Simulation summary

Within BEEF-vdW, defect chalcopyrite CdIn2Te4 (space group I-4) is found to have a calculated band gap of 0.8 eV. Measurements on it find a band gap of 1.2 eV (295 K, photocurrent spectroscopy).
delafossite GaCuO2 (space group R-3m) was studied in r2SCAN0, where its calculated band gap equals 3.6 eV. Measurements on it find a band gap of 2.55 eV (powder, optical absorption).
Within G0W0@r2SCAN, plus r2SCAN's shift by spin-orbit coupling, CdNa2Ge2Se6 (space group Cc) (on the r2SCAN+rVV10 structure) is found to have a calculated band gap of 3.0 eV.
Within LC-ωPBE, Ba3P3O10Cl (space group Pca21) (on the r2SCAN structure) is found to have a calculated band gap of 12.6 eV.
Within PBEsol-1/2, Ga4Pb4GeS12 (space group P-421c) (on the r2SCAN structure) is found to have a calculated band gap of 3.0 eV. In the lab, it shows a band gap of 2.35 eV (optical spectrum).
Within HISS, matlockite-type BiOBr (on the r2SCAN+rVV10 structure) is found to have a calculated band gap of 3.5 eV. In the lab, it shows an optical gap of 2.72 eV (powder, Kubelka-Munk plot, indirect (exponent 1/2), UV-vis diffuse reflectance).
Within evGW0, CsCl-type CsI (space group Pm-3m) (on the r2SCAN+rVV10 structure) is found to have a calculated band gap of 6.6 eV. In experiments on CsI (Pm-3m), the band gap is 6.2 eV.
α-MgH2 (on the r2SCAN structure) was studied in HISS, where its calculated band gap equals 5.5 eV.
YbNaP2S6 (space group P-1) was studied in HSE06+D3, where its calculated band gap equals 1.7 eV.
NaH3Se2O6 (space group P21/c) was studied in PBE0, where its calculated band gap equals 6.8 eV. When it is measured, the optical gap is 4.9 eV (single crystal, 298 K, approximate value, optical absorption edge).
half-Heusler NiDySb was studied in optB86b-vdW (remark: 4f levels left out), where its calculated band gap equals 0.3 eV. In the lab, it shows a band gap of 0.13 eV (quoted experiment).
antifluorite K2O (space group Fm-3m) was studied in PBE0, where its calculated band gap equals 3.8 eV.
NaBa2Cu3S5 (sodium barium copper sulfide) (space group C2/m) was studied in HSE06+D3, where its calculated band gap equals 1.6 eV.
Within r2SCANh, Fe2Se3O9 (space group P63/m) is found to have a calculated band gap of 3.2 eV.
Within MS2, Hg3AsS4Br (space group P63mc) is found to have a calculated band gap of 1.8 eV. Experimentally, it has a band gap of 2.43 eV (optical absorption).
In2Li2SiS6 (space group Cc) (on the r2SCAN structure) was studied in HSE, where its calculated band gap equals 3.3 eV. Measurements on it find a band gap of 3.61 eV (powder).
Within rev-vdW-DF2, P-phase NbNaO3 is found to have a calculated band gap of 2.2 eV. Measurements on it find a band gap of 3.4 eV (approximate typical value).
Within PBE0, CsLu7Se11 (space group Cmce) is found to have a calculated band gap of 3.1 eV.
Heusler SnTiRu2 was studied in HSE06, corrected for spin-orbit coupling, where its calculated band gap equals 0.7 eV.
K2Au2SnS4 (potassium gold tin sulfide) (space group P-1) (on the r2SCAN+rVV10 structure) was studied in an optimally tuned hybrid with spin-orbit coupling, where its calculated band gap equals 3.2 eV. In the lab, it shows a band gap of 2.78 eV.
Within BEEF-vdW, Zn3As2 (zinc arsenide) (space group P42/nmc) is found to have a calculated band gap of 0.0 eV. Experiment gives Zn3As2 (tetragonal) a band gap of 0.93 eV (300 K).
Within revPBE+D3, CaGeO3 perovskite (space group Pnma) is found to have a calculated band gap of 2.3 eV.
Within revPBE+D3, ilmenite NaBiO3 (space group R-3) is found to have a calculated band gap of 1.3 eV. In experiments on it, the band gap is 2.62 eV.
B1 LiCl (on the r2SCAN structure) was studied in QSGW, where its calculated band gap equals 10.6 eV. Experimentally, it has a band gap of 9.4 eV (rock salt, mostly low-temperature values).
Within GGA-PBEsol, cubic RuSe2 is found to have a calculated band gap of 0.2 eV. When RuSe2 (Pa-3) is measured, the optical gap is 1.0 eV (300 K, direct).
Within r2SCAN0, Tl2Cd2(SO4)3 (space group P213) is found to have a calculated band gap of 7.1 eV.
β-PbO2 was studied in r2SCAN0, where its calculated band gap equals 1.2 eV. When it is measured, the optical gap is 1.7 eV (β).
Within r²SCAN, Rb3Ti3O20P5 (space group Pca21) is found to have a calculated band gap of 3.1 eV. As measured, it has a band gap of 3.54 eV (orthorhombic, UV-Vis diffuse reflectance).
spinel Co2ZnO4 (on the r2SCAN+U structure) was studied in DD-r2SCANH with spin-orbit coupling, where its calculated band gap equals 3.9 eV. In experiments on Co2ZnO4 (Fd-3m), the optical gap is 2.26 eV (film, optical transmission).
KBiSe2 (space group R-3m) (on the r2SCAN+rVV10 structure) was studied in an optimally tuned hybrid with spin-orbit coupling, where its calculated band gap equals 1.3 eV. Experiment gives it a band gap of 1.09 eV (powder, diffuse reflectance).
Within PBEsol-1/2, Rb4GeP4Se12 (space group Pca21) (on the r2SCAN+rVV10 structure) is found to have a calculated band gap of 1.7 eV. When Rb4GeP4Se12 (orthorhombic) is measured, the band gap is 2.0 eV.
Within HSE06+D3, perovskite RbMnF3 (space group Pm-3m) is found to have a calculated band gap of 5.5 eV.